Calculated properties

* Sc5Ge4 in Pnma: r2SCAN highest phonon frequency 279 cm-1, mean phonon frequency 176 cm-1, Debye temperature of the mean phonon frequency 338 K, widest phonon gap 0 cm-1, zero point energy 32.8 meV/atom, isochoric specific heat at 298 K 0.408 J/(g K)
* tungsten trioxide in P212121, orthorhombic: r2SCAN formation energy -2.31 eV per atom [expt.: WO3 (P21/c): formation enthalpy = -842.9 kJ/mol, or -2.184 eV/atom]
* KLaGeS4 in P21, monoclinic: r2SCAN+rVV10 and r2SCAN elastic constant (C11) 62.6 GPa, elastic constant (C12) 13.4 GPa, elastic constant (C13) 14.7 GPa, elastic constant (C22) 52.3 GPa, elastic constant (C23) 9.7 GPa, elastic constant (C33) 39.3 GPa
* AgHg2AlTe4 in I-42m, tetragonal: r2SCAN+rVV10 highest phonon frequency 315 cm-1, highest longitudinal phonon frequency at gamma 309 cm-1, mean phonon frequency 114 cm-1, Debye temperature of the mean phonon frequency 218 K, widest phonon gap 138 cm-1, zero point energy 21.1 meV/atom
* Ba2Ag2AsP in P-6m2, hexagonal, holes: r2SCAN+SOC (remark: The undoped crystal's own electrons and holes change the coefficient by 10 μV/K or more up to 10¹⁸ per cm³ at 600 K and up to 10¹⁹ at 900 K, and the second set's often at heavier doping and lower temperature too. Those values hang on the gap, and on giving electrons and holes the same relaxation time. r2SCAN usually makes a gap too narrow. HSE06 gives these bands a gap of 0.74 eV) Seebeck coefficient at 600 K (doping 1e+18 per cm³) 346 μV/K, Seebeck coefficient at 600 K (doping 1e+19 per cm³) 282 μV/K, Seebeck coefficient at 600 K (doping 1e+20 per cm³) 121 μV/K
* Ag2SnCl6 in R-3: r2SCAN+rVV10 (remark: without LO-TO splitting) highest zone-center phonon frequency 297 cm⁻¹
* YGaIrO6 in P-31c, trigonal, at T = 600 K: r2SCAN lattice thermal conductivity (a) 3.8 W/(m K), lattice thermal conductivity (b) 3.8 W/(m K), lattice thermal conductivity (c) 3.1 W/(m K)
* HfTi2Pd4Sb4 in I-42m, tetragonal, at T = 600 K: r2SCAN frequency below which heat is carried in 100 nm grains (50%) 51 cm-1, frequency below which heat is carried in 100 nm grains (90%) 101 cm-1
* CaBe2P2 in P-3m1, trigonal: HSE06 electronic permittivity 8.21, refractive index 2.87, birefringence 0.079, reflectance below the gap 0.233, electronic polarisability 13.5 Å³ per formula unit
* BaSrZn2O2Se2 in P3m1, trigonal: r2SCAN formation energy -1.99 eV per atom
* AgMgF6 in P-1, triclinic: r2SCAN rms displacement along one axis at 0 K (Ag) 0.035 Å, rms displacement along one axis at 0 K (Mg) 0.054 Å, rms displacement along one axis at 0 K (F) 0.066 Å
* BaFe2F8 in C2, monoclinic: r2SCAN+U and HSE06 highest polar longitudinal frequency 612 cm-1